According to PET-MAD-S 1.6 (machine-learned potential), NaRbPo in P4/nmm has a second-order elastic constant C44 of 7.65 GPa, a VRH Poisson's ratio of 0.272, an aggregate compressional wave velocity VP of 2.379 km/s, a polycrystalline shear wave velocity of 1.332 km/s and an elastic Debye temperature θD of 129.7 K.

According to GW (G0W0 from r2SCAN), Zr2Ca2S3O3 in Fmm2 has a calculated direct band gap of 2.828 eV.

At the GW (G0W0 from PBEsol) level, C4H9NO2Se in P-1 (at the lattice parameters of C4H9NO2S) shows a calculated direct band gap of 6.779 eV.

Experimentally, C34H42N6NiS4 (P-1) at ambient pressure has a volume of 10.96 Å³/atom (296 K, diffraction). According to optB88-vdW+U, C34H42N6NiS4 in P-1 (P = 2 GPa) (remark: doubtful: the cell isn't fully relaxed) has a V/N of 8.7 Å3/atom.

According to DFT-LDA, SnIn3Pd12 in P4/mmm (remark: doubtful: it includes the strain energy of another functional's geometry) has an E_form of -0.45 eV per atom.

At the WC level, RhIrCr2Hf4 in P4/mmm shows an electronic DOS in a window of about ±0.2 eV centered on the Fermi energy of 0.770 states/eV per atom, a spin polarization around the Fermi energy of -37.97 % and a largest atomic spin magnetic moment of 0.949 Bohr magnetons.

According to r2SCAN+D3(BJ), C14H4Te12 in P-1 (at 4.5 GPa) has a V/N of 17.4 Å3/atom.

According to HSE06 hybrid DFT, MnBeO2 in I-42d (at the lattice parameters of BeMgO2) has a net spin moment of 1.25 μB/atom.